First-principles data

[RPBE] Pd2YSi2 (space group No. 139): a = 4.1858 angstrom, lattice constant c = 10.040 angstrom; vs experimental value: a = 4.128, c = 9.857 Å (powder, X-ray diffraction)
[DFT-LDA] rock salt Al0.67Sc0.33N with Hf on 18.8% of the cation sites and compensating vacancies on 6.25% of the cation sites, stress-free, one quasi-random Al20Sc16Hf9N48 cell (remark: not checked against measurements): lattice constant a = 4.292 angstrom
[r2SCAN+rVV10] wurtzite-type Al0.75Sc0.25N containing Hf at 18.8% of cation sites and charge-balancing cation vacancies at 6.25% of cation sites, no applied stress, one SQS realization with cell contents Al24Sc12Hf9N48 (remark: not checked against measurements): lattice constant a = 3.425 angstrom, c = 4.618 angstrom
[DFT-LDA] perovskite SrTiO3/BaTiO3 (111) superlattice, 2 and 2 cation planes in turn, stress-free, space group Cm, pseudocubic axes a ≤ b ≤ c (remark: not checked against measurements): a = 3.900 angstrom, b = 3.900 angstrom, lattice constant c = 3.904 angstrom, volume per f.u. = 59.39 Å³, mean angle subtended at a shared anion by adjacent octahedral cations = 175.7 deg, maximum lattice angle deviation from 90° = 0.1 deg